DFT results

Compound, Space group, System, Functional, Remark, Result, experiment
AuSbO, #74, -, r2SCAN+rVV10, -, net magnetic moment 0.00 μB per atom, -
Ca4AuSb3 (calcium gold antimonide), #194, -, DFT-r2SCAN, -, volume 31.3 Å³ per atom, -
Sr2LaCoO5 (strontium lanthanum cobalt oxide), #33, -, r2SCAN+U, -, calculated least direct gap 1.81 eV, -
SrTiO2 (strontium titanium oxide), #129, -, r2SCAN+U, -, largest atomic moment 1.71 μB; magnetisation 0.00 T; size of the spin polarisation at Fermi level 0.00 %; lead of parallel spins over the best other order -108 meV per magnetic atom, -
Z phase (CrTaN), -, -, DFT-r2SCAN, -, largest atomic moment 0.89 μB; magnetisation 0.00 T; size of the spin polarisation at Fermi level 0.00 %; lead of parallel spins over the best other order -10.2 meV per magnetic atom, -
Mn4Al2B4O12Te (312), #121, -, r2SCAN+U, -, surface energy 1.13 J/m², -
Tl6SeS2, #157, start: r²SCAN, G0W0@r2SCAN, -, least direct gap by G0W0 from r2SCAN 1.69 eV; excess of the least direct gap over the band gap by G0W0 from r2SCAN 0.18 eV, -
Al2IrO5 (aluminum iridium oxide), #164, -, DFT-r2SCAN, -, volume 12.0 Å³ per atom, -
CaMgRh2O5 (calcium magnesium rhodium oxide), #26, -, DFT-r2SCAN, -, density 6.07 g/cm³; energy above competing phases 41 meV/atom; cohesive energy 5.12 eV/atom, -
Al2Te3 (aluminum telluride), #12, non-spin-polarized, r2SCAN+rVV10, -, density 4.36 g/cm³; cohesive energy 3.50 eV/atom, Al2Te3 (defect wurtzite): density = 4.5 g/cm³; Al2Te3 (phase not stated): cohesive energy = 3.36 eV per atom (heats of formation)
LuRu3B2 (lutetium ruthenium boride), #191, (20-21) surface, DFT-r2SCAN, -, surface energy 2.37 J/m², -
B2Sb, C2/m, no spin, r2SCAN+rVV10, -, calculated least direct gap 0.80 eV, -
BiNiO2F, #99, -, DFT-HSE06, -, calculated least direct gap 2.59 eV, -
Hf-Fe-Al compound HfFe4Al8, #139, -, DFT-r2SCAN, -, volume 14.0 Å³ per atom, -
SrCr4N4 (strontium chromium nitride), #87, -, DFT-r2SCAN, -, net magnetic moment 0.00 μB per atom, -
Mn3Si, Fm-3m, no spin, DFT-r2SCAN, -, volume 10.5 Å³ per atom, Mn3Si (Fm-3m): volume = 11.67 Å³/atom (diffraction)
CuAu3TeSe (11-20), #160, -, r2SCAN+rVV10, -, surface energy 0.18 J/m², -
ScSb3Te6, #2, -, r2SCAN+rVV10, -, net magnetic moment 0.00 μB per atom, -
V7Mn5C4 (vanadium manganese carbide), #123, -, DFT-r2SCAN, -, largest atomic moment 2.62 μB; magnetisation 0.51 T; size of the spin polarisation at Fermi level 33 %, -
RhMo3O12 (rhodium molybdenum oxide), #1, -, r2SCAN+U, -, calculated band gap 1.19 eV, -
ordered GaAs0.75P0.25, #215, -, DFT-r2SCAN, -, density 5.03 g/cm³; energy above competing phases 5 meV/atom; cohesive energy 3.39 eV/atom, -
clinopyroxene MgGeO3, -, -, DFT-HSE06, -, calculated least direct gap 4.73 eV, "MgGeO3 (Pbca): optical gap = 5.68 eV (polycrystal, 295 K, diffuse reflectance)"
RaI2 (radium iodide), #225, -, DFT-r2SCAN, -, density 5.19 g/cm³; energy above competing phases 8 meV/atom; cohesive energy 3.38 eV/atom, "RaI2 (BaI2 type, orthorhombic, Pnma): density = 5.83 g/cm³ (X-ray diffraction)"
Fe5B3 (iron boride), #140, -, DFT-r2SCAN, -, bulk modulus 228 GPa, -
ZrSnW2N6 (zirconium tin tungsten nitride), #147, -, r2SCAN+rVV10, -, volume 15.4 Å³ per atom, -
CrWF7 (chromium tungsten fluoride), #2, -, r2SCAN+U+rVV10, the magnetic order is undecided, net magnetic moment 0.31 μB per atom, -
CuTaF8, P21212, -, r2SCAN+rVV10, -, density 5.59 g/cm³; energy above competing phases 21 meV/atom; cohesive energy 4.71 eV/atom, -
CuFeO2 (copper iron oxide), #199, -, r2SCAN+U, -, density 3.75 g/cm³; energy above competing phases 242 meV/atom, "CuFeO2 (delafossite, R-3m): density = 5.41 g/cm³ (natural mineral)"
ZrCoNi2P, I4/mmm, -, r2SCAN+rVV10, -, formation energy -0.62 eV per atom, -
KSrNbVO6, #70, -, DFT-r2SCAN, -, volume 12.1 Å³ per atom, -
BaCo2RuO5 (barium cobalt ruthenium oxide), #1, -, r2SCAN+U, -, largest atomic moment 2.37 μB; magnetisation 0.05 T; size of the spin polarisation at Fermi level 10 %, -
Ti3MnFe4Co4Si4, Fm-3m, -, DFT-r2SCAN, -, shear modulus 104 GPa; Young's modulus 273 GPa, -